Calculated properties

Within vdW-DF3-opt2, CsCl-type CsBr is found to have an orientation-averaged shear modulus G of 10.8 GPa, an isotropic Young's modulus of 26.9 GPa, an isotropic transverse contraction ratio of 0.243, a C11 of 32.7 GPa, a C12 of 9.9 GPa and a C13 of 9.9 GPa. Experimentally, it has a shear modulus of 8.9 GPa (298 K, Hill average of single-crystal elastic constants, ultrasonic), a Young's modulus of 22 GPa, a Poisson's ratio of 0.266 (CsCl structure, polycrystal, 298 K, Voigt-Reuss-Hill average of single-crystal constants, from single-crystal elastic constants), a C11 of 30.7 GPa and a C12 of 8.07 GPa (CsCl type, single crystal, 298 K).

Within revPBE, LiGdF4 (space group I41/a) is found to have an orientation-averaged shear modulus G of 29.0 GPa, an isotropic Young's modulus of 76.1 GPa, an isotropic transverse contraction ratio of 0.310, a C11 of 101 GPa, a C12 of 42.1 GPa and a C13 of 48.4 GPa.

Within LDA, BaB6 (space group No. 221) is found to have an orientation-averaged shear modulus G of 141 GPa, an isotropic Young's modulus of 326 GPa, an isotropic transverse contraction ratio of 0.158, a C11 of 416 GPa, a C12 of 30.7 GPa and a C13 of 30.7 GPa. Experiment gives it a Young's modulus of 385 GPa (298 K).

Within optB86b-vdW, rock-salt TaC (space group Fm-3m) is found to have an orientation-averaged shear modulus G of 224 GPa, an isotropic Young's modulus of 550 GPa, an isotropic transverse contraction ratio of 0.227, a C11 of 756 GPa, a C12 of 125 GPa and a C13 of 125 GPa. Experiment gives it a shear modulus of 220 GPa (B1, 300 K), a Young's modulus of 560 GPa, a Poisson's ratio of 0.24 (experiment of Brown et al. 1966), a C11 of 595 GPa (B1, single crystal, ultrasonics) and a C12 of 150 GPa (B1, single crystal, neutron data).

Within r2SCAN, Cs2AgBiBr6 (space group Fm-3m) is found to have an orientation-averaged shear modulus G of 9.53 GPa, an isotropic Young's modulus of 25.3 GPa, an isotropic transverse contraction ratio of 0.329, a C11 of 41.3 GPa, a C12 of 16.5 GPa and a C13 of 16.5 GPa. When it is measured, the Young's modulus is 22.6 GPa, the C11 is 44.5 GPa (by inelastic x-ray scattering, on a single crystal) and the C12 is 17.63 GPa (single crystal, inelastic X-ray scattering).

Within AM05, Ti2InC MAX phase is found to have an orientation-averaged shear modulus G of 106 GPa, an isotropic Young's modulus of 254 GPa, an isotropic transverse contraction ratio of 0.196, a C11 of 306 GPa, a C12 of 72.1 GPa and a C13 of 59.4 GPa.

Within vdW-DF3-opt2, NaCl-type LaTe is found to have an orientation-averaged shear modulus G of 23.0 GPa, an isotropic Young's modulus of 61.2 GPa, an isotropic transverse contraction ratio of 0.330, a C11 of 157 GPa, a C12 of 11.3 GPa and a C13 of 11.3 GPa.

Within HSE06, PbFCl-type SrClF is found to have an orientation-averaged shear modulus G of 24.9 GPa, an isotropic Young's modulus of 64.0 GPa, an isotropic transverse contraction ratio of 0.286, a C11 of 87.9 GPa, a C12 of 26.1 GPa and a C13 of 38.5 GPa. Experiment gives it a C11 of 93.8 GPa (ultrasonic and Brillouin scattering) and a C12 of 29.6 GPa (ultrasonic and Brillouin scattering).